First-principles data

Compound & Symmetry & Case & lab value & Theory & Result \\
\hline
LaMgBN & #129 & - & - & PBEsol & crystal density 5.066 g/cm^3; mean nearest-neighbour distance 1.956 Å; lattice constant a 3.826 Å; unit-cell parameter c 8.423 Å; Mg-site bond length averaged over the 4 nearest neighbours 2.506 Å \\
CaZn2N2 & P-3m1 & - & a = 3.464, c = 6.01 Å (powder X-ray diffraction) & PBEsol & crystal density 5.478 g/cm^3; mean nearest-neighbour distance 2.154 Å; lattice constant a 3.423 Å; unit-cell parameter c 5.940 Å; N-site bond length averaged over the 4 nearest neighbours 2.113 Å \\
CuIr & #123 & - & - & PBEsol & crystal density 16.47 g/cm^3; mean nearest-neighbour distance 2.626 Å; lattice constant a 2.644 Å; unit-cell parameter c 3.688 Å; Cu-site bond length averaged over the 12 nearest neighbours 2.632 Å \\
NaSbF6 & Fm-3m & -1.5% uniaxial strain along [111] & - & r2SCAN & crystal density 3.039 g/cm^3; mean nearest-neighbour distance 1.936 Å \\